First-principles data

At the HSE06+D3 level, hexagonal Sc5Ge3 [#193] shows a lattice parameter a of 7.815 Å and a cell parameter along the c axis of 5.763 Å. In experiments on it, a = 7.94, c = 5.88 Å (hexagonal). At the B3LYP level, cubic silicon pyrophosphate [#205] (remark: the highest polar mode's) shows a zone-center TO phonon frequency of 1205 cm-1. According to DFT (LDA), NiWO4 [P2/c] has a low-frequency dielectric constant of 24.1. Experiment gives it a static permittivity of 13.6 (298 K, epsilon22 component, 5-500 kHz). At the r2SCAN+D3 level, demicheleite-(I) (bismuth sulfoiodide) shows a lattice parameter a of 8.610 Å, a cell length b of 4.174 Å and a cell parameter along the c axis of 10.370 Å. As measured, it has a = 8.46, b = 4.14, c = 10.15 Å (diffraction, on the paper's own axes). According to PBE+D3, Reuss's bound, as under hydrostatic pressure, triclinic copper tungstate [#2] has a K_0 of 71 GPa. Experiment gives it a bulk modulus of 139 GPa. At the r2SCAN+D4 level, hexagonal NbCo3 [#186] shows an E_form of -0.03 eV per atom. In experiments on NbCo3 (phase not stated), the formation enthalpy is -14.1 kcal/mol (298 K). At the MS2 level, Mo2BC [Cmcm] shows a lattice parameter a of 3.088 Å, a cell length b of 17.406 Å and a cell parameter along the c axis of 3.051 Å. At the revPBE+D3 level, cubic Ru2VSi [#225] shows a spin moment per V atom of 0.77 μ_B. At the revPBE+D3 level, MgTe2O5 [Pbcn] shows a calculated direct band gap of 2.42 eV. At the DFT-HSE06 level, orthorhombic KV4O10 [#63] shows a lattice parameter a of 3.620 Å, a cell length b of 11.449 Å and a cell parameter along the c axis of 19.437 Å. Measurements on it find a = 3.678, b = 11.612, c = 18.633 Å (diffraction, on the paper's own axes). At the vdW-DF2 level, Gd2O3 [Ia-3] shows an E_form of -3.82 eV per atom. In experiments on Gd2O3 (Ia-3), the formation enthalpy is -1819.6 kJ/mol (298.15 K). According to DFT-r2SCAN, zinc-blende ZnS [#216] (remark: without LO-TO splitting) has a highest optical phonon frequency at Γ of 273 cm-1. Experimentally, it has a highest zone-centre phonon of 277.5 cm⁻¹ (16 K, Raman scattering). According to rVV10, orthorhombic CoGa2O4 (cobalt gallate) [#74] has a volume per atom of 10.8 Å3/atom. At the optB88-vdW level, anatase TiO2 [I41/amd] shows a volume per atom of 11.5 Å3/atom. Measurements on TiO2 (I41/amd) find a volume of 11.35 Å³/atom (298 K, diffraction). According to DD-r2SCANH with spin-orbit coupling, 2H-tin disulfide [#164] (structure relaxed with r2SCAN+rVV10) has a calculated energy band gap of 2.61 eV. In the lab, it shows a band gap of 2.34 eV (indirect absorption edge at 5-300 K). At the r2SCAN0 level, orthorhombic Cs2CrO4 (cesium chromate) [#62] shows a calculated energy band gap of 5.87 eV.